Simulation summary

ordered In₀.₂Ga₀.₆Al₀.₂Sb (R3m, No. 160), (0001) biaxial strain, ε = -2% / r²SCAN / lattice constant a 4.316 Å / lattice constant c 54.51 Å / density 5.437 g/cm³ / mean distance to the nearest neighbour 2.656 Å / shortest distance from Al to its first shell of neighbours 2.652 Å / longest distance from Al to its first shell of neighbours 2.674 Å
BaCuAs₂ (barium copper arsenide) (Cmcm, No. 63), (001) biaxial strain, ε = -0.5% / r²SCAN / lattice constant a 4.687 Å / lattice constant b 16.97 Å / lattice constant c 4.568 Å / density 6.413 g/cm³ / mean distance to the nearest neighbour 2.737 Å / shortest distance from Cu to its first shell of neighbours 2.523 Å
Be₄Si₃CN₈ (C2, No. 5) / r²SCAN / lattice constant a 8.741 Å / lattice constant b 6.734 Å / lattice constant c 5.602 Å / density 3.143 g/cm³ / mean distance to the nearest neighbour 1.636 Å / β of the conventional cell 128.5 °
ordered Hf₀.₅Zr₀.₅SeTe (Pm, No. 6) / r²SCAN+D3(BJ) / lattice constant a 6.497 Å / lattice constant b 3.875 Å / lattice constant c 6.708 Å / density 6.715 g/cm³ / mean distance to the nearest neighbour 2.740 Å / β of the conventional cell 90.00 °
B₂NP (P4̄m2, No. 115) / GGA-PBEsol / lattice constant a 2.886 Å / lattice constant c 4.134 Å / density 3.212 g/cm³ / mean distance to the nearest neighbour 1.728 Å / shortest distance from N to its first shell of neighbours 1.675 Å / longest distance from N to its first shell of neighbours 1.675 Å
In5Ga2P3As4 (R3m) / r²SCAN / lattice constant a 4.167 Å / lattice constant c 71.72 Å / density 5.109 g/cm³ / mean distance to the nearest neighbour 2.518 Å
AgAuSn₈ intermetallic (C222, No. 21) / r²SCAN / lattice constant a 6.479 Å / lattice constant b 12.15 Å / lattice constant c 6.511 Å / density 8.128 g/cm³ / mean distance to the nearest neighbour 2.897 Å / shortest distance from Au to its first shell of neighbours 2.894 Å
rhombohedral KNbO3 (R3m) / HSE / lattice constant a 5.671 Å / lattice constant c 6.982 Å / density 4.611 g/cm³ / mean distance to the nearest neighbour 2.048 Å; vs experiment: KNbO3 (distorted perovskite, Amm2): density = 4.62 g/cm³
Y₃CoAl₃Sn₂ intermetallic (P6̄2m, No. 189) / r²SCAN / lattice constant a 7.205 Å / lattice constant c 4.272 Å / density 5.568 g/cm³ / mean distance to the nearest neighbour 2.745 Å
RuIrPbO₆ (ruthenium iridium lead oxide) (P312, No. 149), at 8 GPa / r²SCAN / lattice constant a 5.244 Å / lattice constant c 4.668 Å / density 8.910 g/cm³ / mean distance to the nearest neighbour 1.984 Å / mean distance from the Ir site to its 6 nearest neighbours 1.947 Å
TaVIr₆Al₄ intermetallic (I4/mmm, No. 139) / GGA-PBEsol / lattice constant a 4.073 Å / lattice constant c 19.93 Å / density 15.00 g/cm³ / mean distance to the nearest neighbour 2.599 Å / shortest distance from Al to its first shell of neighbours 2.568 Å / longest distance from Al to its first shell of neighbours 2.581 Å
Y₆Co₄NiPd intermetallic (I4/mmm, No. 139) / r²SCAN / lattice constant a 4.825 Å / lattice constant c 20.36 Å / density 6.545 g/cm³ / mean distance to the nearest neighbour 2.929 Å / shortest distance from Pd to its first shell of neighbours 2.972 Å / longest distance from Pd to its first shell of neighbours 2.972 Å
FrKF₂ (francium potassium fluoride) (R3̄m, No. 166), (0001) biaxial strain, ε = -3.6% / r²SCAN / lattice constant a 3.910 Å / lattice constant c 20.72 Å / density 5.450 g/cm³ / mean distance to the nearest neighbour 2.773 Å / shortest distance from Fr to its first shell of neighbours 3.001 Å / longest distance from Fr to its first shell of neighbours 3.001 Å
La₂NSeF (C2/m, No. 12) / r²SCAN / lattice constant a 13.56 Å / lattice constant b 4.074 Å / lattice constant c 9.866 Å / density 5.852 g/cm³ / mean distance to the nearest neighbour 2.539 Å / β of the conventional cell 125.7 °
Cu₂SiO₃ (Cmc2₁, No. 36) / GGA-PBEsol (remark: doubtful) / lattice constant a 9.393 Å
GaBNAs (P6̄m2, No. 187), (0001) biaxial strain, ε = -0.5% / r²SCAN+D3(BJ) / lattice constant a 3.259 Å / lattice constant c 6.915 Å / density 4.423 g/cm³ / mean distance to the nearest neighbour 1.882 Å / shortest distance from B to its first shell of neighbours 1.882 Å / longest distance from B to its first shell of neighbours 1.882 Å
Zn₃Al intermetallic (C2/m, No. 12), (010) biaxial strain, ε = +1% / r²SCAN / lattice constant a 8.863 Å / lattice constant c 4.760 Å / mean distance to the nearest neighbour 2.660 Å / shortest distance from Zn to its first shell of neighbours 2.656 Å
Sr2Fe2OS2Cl2 (I4/mmm), +2% uniaxial strain along [001] / r²SCAN / lattice constant a 4.223 Å / lattice constant c 19.81 Å / density 4.117 g/cm³ / mean distance to the nearest neighbour 2.574 Å / shortest distance from S to its first shell of neighbours 2.670 Å / longest distance from S to its first shell of neighbours 2.670 Å
BaFeO₃ (barium iron oxide) (Pm3̄m, No. 221) / GGA-PBEsol / lattice constant a 3.884 Å / density 6.832 g/cm³ / mean distance to the nearest neighbour 2.103 Å / shortest distance from O to its first shell of neighbours 1.942 Å / longest distance from O to its first shell of neighbours 1.942 Å; vs experiment: a = 3.97 Å (cubic perovskite, powder); BaFeO3 (perovskite type): density = 6.303 g/cm³ (X-ray cell volume)
Pt₃SSe₂Te₃ (P3m1, No. 156), ε_[11̄00] = +2%, uniaxial / r²SCAN+D3(BJ) / lattice constant a 3.924 Å / lattice constant c 15.26 Å / density 9.569 g/cm³ / mean distance to the nearest neighbour 2.580 Å / shortest distance from Te to its first shell of neighbours 2.624 Å / longest distance from Te to its first shell of neighbours 2.654 Å
VMn₂Ga intermetallic (P4/mmm, No. 123) / r²SCAN (remark: doubtful) / lattice constant a 4.236 Å / lattice constant c 3.088 Å / density 6.909 g/cm³ / mean distance to the nearest neighbour 2.621 Å / mean distance from V to its 14 nearest neighbours 2.795 Å
Ca₅NbO₆ (calcium niobium oxide) (C2/m, No. 12), ε_[100] = -1.2%, uniaxial / GGA-PBEsol / lattice constant a 5.655 Å / lattice constant b 9.927 Å / lattice constant c 5.737 Å / density 4.257 g/cm³ / mean distance to the nearest neighbour 2.268 Å / shortest distance from Ca to its first shell of neighbours 2.322 Å
CoAsO₄ (C2/m, No. 12), (100) biaxial strain, ε = -1.2% / r²SCAN+D3(BJ) / lattice constant a 10.26 Å / lattice constant b 2.790 Å / lattice constant c 4.781 Å / density 5.410 g/cm³ / mean distance to the nearest neighbour 1.839 Å / shortest distance from As to its first shell of neighbours 1.798 Å
La₂PtPdP₂ (lanthanum platinum palladium phosphide) (P6̄m2, No. 187), (0001) biaxial strain, ε = +2% / r²SCAN / lattice constant a 4.333 Å / lattice constant c 7.983 Å / density 8.203 g/cm³ / mean distance to the nearest neighbour 2.734 Å / shortest distance from Pt to its first shell of neighbours 2.502 Å / longest distance from Pt to its first shell of neighbours 2.502 Å
AgTlTe (silver thallium telluride) (Pnma, No. 62), (001) biaxial strain, ε = +0.8% / HSE / lattice constant a 8.823 Å / lattice constant b 4.951 Å / lattice constant c 7.936 Å / density 8.427 g/cm³ / mean distance to the nearest neighbour 3.017 Å / shortest distance from Te to its first shell of neighbours 2.827 Å; vs experiment: AgTlTe (Pnma): a = 8.754, b = 4.854, c = 7.75 Å (diffraction, on the paper's own axes)
BeCdSe₂ (beryllium cadmium selenide) (P4̄m2, No. 115) / r²SCAN / lattice constant a 3.916 Å / lattice constant c 5.876 Å / density 5.150 g/cm³ / mean distance to the nearest neighbour 2.374 Å / shortest distance from Cd to its first shell of neighbours 2.626 Å / longest distance from Cd to its first shell of neighbours 2.626 Å
In₂GaP₃ (indium gallium phosphide) (P3m1, No. 156), (0001) biaxial strain, ε = -1.5% / r²SCAN / lattice constant a 4.007 Å / lattice constant c 10.08 Å / density 4.648 g/cm³ / mean distance to the nearest neighbour 2.440 Å / shortest distance from Ga to its first shell of neighbours 2.353 Å / longest distance from Ga to its first shell of neighbours 2.427 Å
Ta₃Mo₅ intermetallic (Cmmm, No. 65) / r²SCAN / lattice constant a 6.403 Å / lattice constant b 9.057 Å / lattice constant c 4.521 Å / density 12.95 g/cm³ / mean distance to the nearest neighbour 2.766 Å
SnSi₅ (tin silicide) (I4̄m2, No. 119), ε_[110] = +1.2%, uniaxial / r²SCAN / lattice constant a 3.988 Å / lattice constant c 16.89 Å / density 3.205 g/cm³ / mean distance to the nearest neighbour 2.413 Å / shortest distance from Sn to its first shell of neighbours 2.552 Å / longest distance from Sn to its first shell of neighbours 2.552 Å
CsKAgSb (cesium potassium silver antimonide) (P2₁/m, No. 11) / r²SCAN / lattice constant a 6.467 Å / lattice constant b 6.423 Å / lattice constant c 7.651 Å / density 4.384 g/cm³ / mean distance to the nearest neighbour 3.201 Å / β of the conventional cell 106.8 °
PbSnTe₂ (lead tin telluride) (R3m, No. 160) / HSE / lattice constant a 4.447 Å / lattice constant c 24.52 Å / density 6.894 g/cm³ / mean distance to the nearest neighbour 3.061 Å
MgMnNi4Au2N2 (I4/mmm) / r²SCAN (remark: not the ground state) / lattice constant a 5.408 Å / lattice constant c 8.034 Å / density 10.40 g/cm³ / mean distance to the nearest neighbour 2.090 Å / shortest distance from N to its first shell of neighbours 1.911 Å / longest distance from N to its first shell of neighbours 2.106 Å